DFT results

Crystal & Space group & Case & Functional & Result & experiment \\
\hline
CuAl$_{3}$P$_{2}$Se$_{2}$ & P-4m2, No. 115 & - & HSE06 with spin-orbit coupling where it matters, at 300 K & HSE06 density-of-states hole mass m$_{dh}$ 1.46 mₑ & - \\
ZnPtV2O8 & C2/m & - & r2SCAN+U & shear modulus 47 GPa; E 120 GPa & - \\
AlTaO$_{4}$ & P-42$_{1}$m, No. 113 & - & r2SCAN & shear modulus 132 GPa; E 334 GPa & - \\
Mg$_{3}$(SO$_{4}$)$_{2}$(SeO$_{4}$) & I4$_{1}$/amd, No. 141 & (1 0 0) face & r2SCAN & γ$_{surf}$ 0.34 J m-2 & - \\
La2OSe2 & P21/c & - & r2SCAN & volume 26.5 Å^3/atom & - \\
MgAl10O16 & R3m & - & r2SCAN & volume 9.3 Å^3/atom & - \\
TiSn$_{2}$O$_{4}$ & P4$_{2}$/mbc, No. 135 & - & HSE06 & theoretical band gap E$_{g}$ 1.93 eV & band gap = 1.5 eV (powder, surface photovoltage spectroscopy) \\
MgHfSi$_{2}$Te$_{6}$ & R3, No. 146 & - & r2SCAN & theoretical band gap E$_{g}$ 1.39 eV & - \\
La$_{2}$SbN & C2/c, No. 15 & - & r2SCAN+rVV10 & theoretical band gap E$_{g}$ 0.64 eV & - \\
LaCo$_{3}$Ni$_{2}$ & P6/mmm, No. 191 & compare: mixture & RPBE against the same mixture relaxed again & E$_{RPBE}$(compound) − E$_{RPBE}$(competing-phase mixture) 58 meV per atom & - \\
Ta3Ti17KC14O10 & #164 & - & r2SCAN & shear modulus 59 GPa; E 149 GPa & - \\
Ni$_{3}$Ga$_{3}$Ge$_{2}$ & R3m, No. 160 & - & r2SCAN & net magnetization 0.00 μB per atom & - \\